Rb2Te5 [C2/m, No. 12] by r2SCAN meta-GGA => lattice constant a 11.72 Å, b 9.279 Å, lattice constant c 5.825 Å, density ρ 4.754 g/cm^3, average distance from each atom to its closest neighbor 3.096 Å, lattice angle β of the conventional cell 116.8 deg; vs experiment: a = 12.144, b = 9.124, c = 5.75 Å (experimental cell quoted from ICSD 30734, on the paper's own axes)